compound & space group & method & volume per atom [Å3/atom] & measured \\
\hline
BaPt2Al & Pmmn & DFT (r2SCAN) & 23.7 & - \\
Sr14Nb6O29 & P1 & r2SCAN+rVV10 & 15.4 & - \\
rhombohedral Zr$_{2}$MnFe$_{3}$ & R$\bar{3}$m, #166 & DFT (r2SCAN) & 15.1 & - \\
tetragonal V$_{3}$O$_{6}$(AsO$_{4}$) & P$\bar{4}$m2, #115 & r2SCAN+U & 12.8 & - \\
HgPo & Fm-3m & hybrid DFT (HSE06) & 30.2 & volume 30.52 Å³/atom (diffraction) \\
Li4Ti2O5 & Cmmm & DFT (r2SCAN) & 9.2 & - \\
IrPTe & Pbca & HSE06+D3 & 17.9 & - \\
SrZrO3 & Pnma & hybrid DFT (HSE06) & 13.8 & volume 13.79 Å³/atom (diffraction) \\
ZnAu2O4 & I41/amd & r2SCAN+U & 14.2 & - \\
trigonal CaI$_{2}$ & P$\bar{3}$m1, #164 & rev-vdW-DF2 & 39.9 & - \\
tetragonal Cu$_{2}$BeGeS$_{4}$ & I$\bar{4}$2m, #121 & hybrid DFT (HSE06) & 17.3 & - \\
cubic Rb$_{2}$SeCl$_{6}$ & Fm$\bar{3}$m, #225 & DFT (r2SCAN) & 28.4 & volume 27.59 Å³/atom (diffraction) \\